We ran HLE17 on CaPtS3 (P63/mmc) and found that its calculated E_gap is 0.71 eV. We ran hybrid DFT (HSE06) on ordered Ba0.5Sr0.5AuSH (#99) (on the lattice of BaSrAu2S2F2) and found that its calculated E_gap is 1.46 eV. We ran HSE06+D3(BJ) on ordered Si0.75Ge0.25S2 (#121) and found that its calculated E_gap is 2.41 eV. When Sn2Pb3MgS6 (#156) (-1% biaxial strain in the (0001) plane) is calculated with hybrid DFT (HSE06) (remark: doubtful: the gap is so narrow that the bands may be crossed or inverted), the calculated E_gap is 0.13 eV. When NaHSe (#11) is calculated with DFT (r2SCAN), the calculated E_gap is 3.22 eV. We ran hybrid DFT (HSE06) on Al5Ni3PtIr (#99) (+2.4% biaxial strain in the (001) plane, other dimensions held) and found that its calculated E_gap is 0.00 eV. We ran hybrid DFT (HSE06) on Cu3AsSe4 (Pm) and found that its calculated E_gap is 0.00 eV. In the lab, Cu3AsSe4 (I-42m) shows a band gap of 0.88 eV (298 K). When Sc2Ge2Te7 (#12) is calculated with hybrid DFT (HSE06), the calculated E_gap is 0.00 eV. We ran DFT-LDA on Mg3Au4Co (#139) and found that its calculated E_gap is 0.00 eV. We ran PBEsol+DMFT on Al3PtTi2 (#65) (+4.5% shear strain between [100] and [010]) and found that its calculated E_gap is 0.00 eV. We ran hybrid DFT (HSE06) on Al3Np (#221) (+4.5% uniaxial strain along [110], other dimensions held) (remark: not the ground state) and found that its calculated E_gap is 0.00 eV. When 6R-TaSe2 (R3m) (at 4.5 GPa) is calculated with r2SCAN+D3(BJ), the calculated E_gap is 0.00 eV. When TaSe2 (2H, P63/mmc) at ambient pressure is measured, the band gap is 0 eV (a metal, no gap). When C12Cl8N4S2 (#12) is calculated with r2SCANh (remark: doubtful), the calculated E_gap is 0.82 eV. We ran r2SCAN+SOC on GdSH (P4/nmm) (at 6 GPa) and found that its calculated E_gap is 0.00 eV. We ran HISS on C16H24B2P2 (#2) (at 2 GPa) and found that its calculated E_gap is 5.17 eV. When In2Sc2P3F3 (#5) is calculated with GW (G0W0@r2SCAN), the calculated E_gap is 1.36 eV. When MoRbTeO6 (#162) is calculated with DFT (PBEsol), the calculated E_gap is 0.00 eV. When Na2SnS2Te (Imm2) (on the lattice of Ag2SnS2Te) is calculated with hybrid DFT (HSE06), the calculated E_gap is 2.59 eV. When CuSrSeF (#129) (+1.5% biaxial strain in the (001) plane) is calculated with hybrid DFT (HSE06), the calculated E_gap is 2.45 eV. As measured, CuSrSeF (P4/nmm) has a band gap of 2.8 eV (film, UV-vis-NIR optical transmission). We ran DFT-LDA on SnAuIn (#139) and found that its calculated E_gap is 0.00 eV. We ran DFT (PBEsol) on Y3Si5N9O (#57) and found that its calculated E_gap is 2.53 eV. As measured, Y3Si5N9O (Pbcm) has a band gap of 4.0 eV (powder). When GaHgCl4 (#2) (at 4 GPa) is calculated with B3PW91, the calculated E_gap is 4.16 eV. We ran optB88-vdW on SnPd2 (#36) and found that its calculated E_gap is 0.00 eV. When SnPd2 (C37, Pnma) is measured, the band gap is 0 eV (a metal, no gap). We ran DD-r2SCANH on C8H6BrN3O2 (P-1) and found that its calculated E_gap is 5.35 eV.